First-principles data

| Compound | Space group | System | Theory | Result | lab value |
|---|---|---|---|---|---|
| cesium rubidium oxide CsRbO2 | Aem2, no. 39 | C2 order with 50% unlike pairs | DFT-PBEsol | mean atomic volume 23.5 A^3/atom | - |
| hafnium tantalum vanadium carbide HfTa2VC3 | R3m, no. 160 | -1% biaxial strain in the (0001) plane | MACE-MPA-0 (machine-learned potential) | mean atomic volume 11.9 A^3/atom | - |
| tin lead cadmium telluride Sn2PbCdTe4 | Cmmm, no. 65 | - | N12 | heat of formation -0.26 eV/atom | - |
| RaMnTeO6 | P312, no. 149 | at 6 GPa | HSE12s | net magnetic moment μ 0.33 Bohr magnetons per atom | - |
| Hf3Si3N8 | C2, no. 5 | - | DFT-HSE06 | calculated band gap 2.94 eV | - |
| 6H hexagonal perovskite Ba3SrTa2O9 | - | - | DFT-PBEsol | mean atomic volume 16.3 A^3/atom | volume 16.35 Å³/atom (diffraction) |
| CdHg3Zn4Se8 | P3m1 | +1.6% biaxial strain in the (10-10) plane | Stillinger-Weber (force field) | mean atomic volume 25.7 A^3/atom | - |
| Sn3Ge7Si2 | Cm | -1% biaxial strain in the (010) plane | DFT-PBEsol | mean atomic volume 24.6 A^3/atom | - |
| titanium niobium vanadium nitride Ti3Nb2V2N7 | R3m, no. 160 | +2.25% biaxial strain in the (0001) plane, other dimensions held | DFT-PBEsol | density of states within about 0.4 eV of the Fermi energy 0.613 states/eV per atom; half-trace of the in-plane stress tensor (compression negative) 14.50 GPa | - |
| Cd5HgS3Te3 | Cm, no. 8 | +1.6% biaxial strain in the (001) plane, other dimensions held | DFT-HSE06 | average nearest-neighbor distance 2.656 Å; shortest Hg nearest-neighbour distance 2.657 Å; maximum first-shell Hg–neighbour separation r_max 2.802 Å | - |
| D019 WCo3 | - | - | PET-OMat-S (machine-learned potential) | mean atomic volume 11.5 A^3/atom | volume 11.69 Å³/atom (diffraction) |
| C12H16CdN2S8 | C2/m, no. 12 | - | rVV10 | cell length a 16.65 Å; unit-cell parameter b 7.864 Å; cell parameter along the c axis 9.407 Å; ρ 1.737 g/cm³; average nearest-neighbor distance 1.322 Å; β (conventional cell) 120.1 ° | - |
| Pd-Ni-Cu-Ga compound Pd4NiCuGa2 | P4/mmm, no. 123 | - | HSEsol | mean atomic volume 13.2 A^3/atom | - |
| BaSrLa2N2O2 | R3m | R3m order with 30% unlike pairs | DFT-r2SCAN | heat of formation -2.17 eV/atom | - |
| TiIn2AlO6 | R3 | -1% biaxial strain in the (0001) plane | DFT (LDA) | net magnetic moment μ 0.08 Bohr magnetons per atom | - |
| Ba-Pt compound Ba4Pt | Pm-3m, no. 221 | -0.75% biaxial strain in the (001) plane | HISS | density of states within about 0.2 eV of the Fermi energy 0.750 states/eV per atom; ΔE vs. the undeformed cell 0.699 meV per atom; half-trace of the in-plane stress tensor (compression negative) -0.257 GPa | - |